Calculated properties

1. rhombohedral PbZnTe2 (R-3m): GGA-PBEsol cell volume per atom 28 Å^3/atom
2. WMo3Te8 (Imm2), +3% biaxial strain in the (010) plane: rev-vdW-DF2 average in-plane stress (tensile positive) 4.084 GPa
3. Pb (Fm-3m): LAK DOS near EF (about ±0.2 eV) 0.538 states/eV per atom, mean magnitude of the group velocity on the Fermi surface 13.12 10⁵ m/s
4. monoclinic Al2Ta3C5 (C2/m): PET-MAD-S 1.6 (machine-learned potential) formation enthalpy -0.4 eV per atom
5. 1T-GeS2 (P-3m1): PBE+D3(BJ) cell volume per atom 19 Å^3/atom; vs observed: GeS2 (I-42d): volume = 22.88 Å³/atom (diffraction)
6. SrZn2CO (P3m1): GGA-PBE computed energy band gap 0.0 eV
7. cubic RuSi2 (Fm-3m): GGA-PBE (remark: without LO-TO splitting) top zone-centre optical mode 250 cm⁻¹
8. Fe9PtSn2 (Cmmm), +3.6% uniaxial strain along [100]: GGA-PBEsol a-axis lattice constant 5.449 Å, unit cell dimension b 15.99 Å, length of lattice vector c 3.601 Å, mass per unit volume 9.898 g/cm3, average distance from each atom to its closest neighbor 2.610 Å, shortest center-to-vertex distance in the Pt coordination polyhedron 2.588 Å
9. orthorhombic GaAlN2 (Pmn2_1): GGA-PBE formation enthalpy -0.9 eV per atom
10. tetragonal Sn2ZrTiO6 (P4/mmm): GLLB-SC computed energy band gap 2.4 eV
11. rhombohedral In5PAs3Sb (R3m): SevenNet-l3i5 (machine-learned potential) bulk modulus 45 GPa
12. rhombohedral Y2ScGaN4 (R-3m): PET-OMat-S (machine-learned potential) bulk modulus 168 GPa
13. rhombohedral AsI3 (R-3), at 1.5 GPa: PBEsol+D3 computed energy band gap 1.9 eV; vs observed: AsI3 (R-3) at ambient pressure: band gap = 2.54 eV (single crystal, linear extrapolation to 0 K)
14. orthorhombic LaYTe6 (Amm2), +2.4% biaxial strain in the (001) plane: optB88-vdW (remark: doubtful) DOS near EF (about ±0.2 eV) 0.313 states/eV per atom
15. 1T-HfSe2 (P-3m1), -0.8% biaxial strain in the (0001) plane: B3PW91 computed direct band gap 2.527 eV; vs observed: unstrained HfSe2 (1T, P-3m1): smallest direct gap = 2.02 eV (reflectivity)
16. rocksalt VC: GGA-PBEsol a-axis lattice constant 4.119 Å, mass per unit volume 5.982 g/cm3, average distance from each atom to its closest neighbor 2.060 Å; vs observed: a = 4.165 Å (B1), density = 5.71 g/cm³ (cubic, theoretical density)
17. tetragonal MnCo3PtNi3 (P-4m2): MACE-MPA-0 (machine-learned potential) lowest q = 0 optical phonon frequency ν_opt (minus sign if imaginary) 118.7 cm⁻¹
18. monoclinic ZrTi5N4O6 (Cm), +1% biaxial strain in the (001) plane, other dimensions held: MACE-MPA-0+D3(BJ) (machine-learned potential) E_strain 2.918 meV atom⁻¹, average in-plane stress (tensile positive) 3.796 GPa
19. tetragonal ZrS (P4/nmm), -2.25% biaxial strain in the (001) plane: r²SCAN cell volume per atom 18 Å^3/atom; vs observed: unstrained ZrS (P4/nmm): volume = 19.88 Å³/atom (diffraction)
20. HfZrO4 (P-4m2), -1% uniaxial strain along [100]: GGA-PBE length of lattice vector c 5.252 Å, mass per unit volume 8.135 g/cm3, average distance from each atom to its closest neighbor 2.072 Å, shortest center-to-vertex distance in the Zr coordination polyhedron 2.067 Å, longest Zr–X distance (X = first-shell neighbor) 2.084 Å, mean lateral strain ε_lat 0.353 %
21. CoCuAl3 (P3m1): PET-OMat-S (machine-learned potential) bulk modulus 120 GPa
22. Ta3V7Ge6 (P-62m), +3% biaxial strain in the (10-10) plane: GGA-PBEsol DOS near EF (about ±0.4 eV) 0.765 states/eV per atom, E_strain 28.34 meV atom⁻¹, average in-plane stress (tensile positive) 10.10 GPa
23. cubic MnRhNiSn (F-43m): GGA-PBEsol cell volume per atom 14 Å^3/atom
24. rhombohedral MgZn4S5 (R3m), +1.5% biaxial strain in the (0001) plane: PET-OMAD-S (machine-learned potential) E_strain 3.885 meV atom⁻¹, average in-plane stress (tensile positive) 2.040 GPa
25. fcc Cu: GFN1-xTB (tight binding) shear modulus (VRH average) 18.26 GPa, polycrystalline Young's modulus (Hill) 50.51 GPa, C11 86.94 GPa, C12 64.77 GPa, C44 25.51 GPa, Poisson's ratio (Hill) 0.383; vs observed: shear modulus = 46.4 GPa (polycrystal, 293 K, annealed electrolytic copper), Young's modulus = 120 GPa (fcc), C11 = 168.3 GPa (single crystal, 298 K), C12 = 121.4 GPa (cubic, single crystal, 298 K), C44 = 75.4 GPa (fcc), Poisson's ratio = 0.35 (annealed)
26. hexagonal GeSiO4 (P-6m2): r²SCAN cell volume per atom 19 Å^3/atom
27. orthorhombic Al4P3As (Amm2), +2% biaxial strain in the (001) plane: GW (G₀W₀@PBE) computed direct band gap 1.974 eV
28. hexagonal HfC (P6_3mc): GGA-PBE cell volume per atom 16 Å^3/atom
29. CrTaC2 (P4/mmm): GGA-PBEsol DOS near EF (about ±0.2 eV) 0.620 states/eV per atom, mean magnitude of the group velocity on the Fermi surface 3.073 10⁵ m/s, spin polarization around the Fermi energy 46.86 %, shear modulus (VRH average) 190.6 GPa, polycrystalline Young's modulus (Hill) 467.3 GPa, C11 554.3 GPa
30. B3Al2Sb5 (I-4m2), +1% biaxial strain in the (001) plane: GGA-PBE cell volume per atom 23 Å^3/atom
31. rhombohedral AuMnC2O6 (R-3), at 5 GPa: PW91 total magnetic moment per atom 0.4 μB per atom
32. bct C (I4/mmm): GGA-PBE cell volume per atom 6 Å^3/atom; vs observed: C (Fd-3m): volume = 5.67 Å³/atom (diffraction)